## B1 lithium hydride
BLYP results
isotropic modulus of rigidity: 39.2 GPa
E_iso: 85.6 GPa
Poisson's ratio of a randomly oriented polycrystal: 0.0908
elastic stiffness coefficient c11: 70.5 GPa
elastic stiffness coefficient c12: 17.0 GPa
elastic stiffness coefficient c13: 17.0 GPa
experiment: shear modulus = 35.9 GPa (polycrystal, 298 K, 6Li isotope, ultrasound), Young's modulus = 76 GPa (polycrystal, 298 K, 7Li isotope, ultrasound), Poisson's ratio = 0.089 (powder, ultrasonic pulse-echo), C11 = 63.6 GPa (single crystal, ultrasonic sound velocity), C12 = 14.76 GPa (single crystal, 298 K, natural Li isotopes, adiabatic)

## Ti5Ge3 (P63/mcm)
optB86b-vdW results
formation energy from the elements: -0.7 eV/atom
experiment: formation enthalpy = -558.4 kJ/mol (powder, 298 K, Knudsen effusion mass spectrometry)